DFT results

Formula & Space group & expt. & Theory & Result \\
\hline
pyrochlore Lu$_2$Ge$_2$O$_7$ & - & Lu2Ge2O7 (P41212): volume 12.43 Å³/atom (diffraction) & r²SCAN & mean atomic volume 10.8 A^3/atom \\
MnCrO$_4$ & Cmcm & Mn0.5Cr0.5O2 (alloy, orthorhombically distorted rutile, CaCl2 type, Pnnm): saturation moment per atom 0.107 μB & r²SCAN+U & largest local moment 4.06 Bohr magnetons; J$_s$ 0.77 T; E(lowest non-FM order) − E(FM) 2 meV per magnetic atom \\